With r2SCAN+D3(BJ), we obtain for Hf3 Pt1 S8 [P-3m1, No. 164] a volume per atom of 21.3 Å3/atom. Calculations on beta-NiZn [Pm-3m] with r2SCAN yield a volume per atom of 11.6 Å3/atom. Experimentally, it has a volume of 12.30 Å³/atom (diffraction). With PBEsol, we obtain for Co4NiAl3 [P4mm] a volume per atom of 11.6 Å3/atom. Calculations on As1 B10 N8 P1 [C222, No. 21] with PBEsol yield a volume per atom of 7.0 Å3/atom. Calculations on F3 In2 [C2/m, No. 12] (-0.75% biaxial strain in the (001) plane) with HSE06 yield a volume per atom of 18.6 Å3/atom. With r2SCAN, we obtain for NbRu4Al3 [Cmmm] a volume per atom of 13.9 Å3/atom. With r2SCAN, we obtain for B5 In1 P3 Sb3 [P3m1, No. 156] a volume per atom of 17.2 Å3/atom. Calculations on C12H8AgN5Te3 [C2] with r2SCAN+D3(BJ) yield a volume per atom of 14.3 Å3/atom. With HSE06+D3(BJ), we obtain for Pt2 Se3 Ta1 Te3 [Cm, No. 8] a volume per atom of 22.7 Å3/atom. With PBEsol, we obtain for ZnTe [P6422] (at 8 GPa) a volume per atom of 22.5 Å3/atom. When ZnTe (F-43m) at ambient pressure is measured, the volume is 28.22 Å³/atom (diffraction). With PBEsol, we obtain for Co4 Ge1 Hf5 [P4/mmm, No. 123] a volume per atom of 15.7 Å3/atom. With SevenNet-0+D3(BJ) (machine-learned potential), we obtain for Ga1 Lu1 O3 [P2/m, No. 10] a volume per atom of 17.7 Å3/atom. Calculations on C1 S2 [R-3c, No. 167] with r2SCAN+D3(BJ) yield a volume per atom of 26.0 Å3/atom. With PBEsol, we obtain for Nb1 Ni2 Ti1 Zn2 [P-3m1, No. 164] a volume per atom of 13.1 Å3/atom. With LDA, we obtain for Co1 Ta1 Ti1 W1 [F-43m, No. 216] a volume per atom of 14.3 Å3/atom. Calculations on SrCu [Pm-3m] with r2SCAN yield a volume per atom of 26.3 Å3/atom.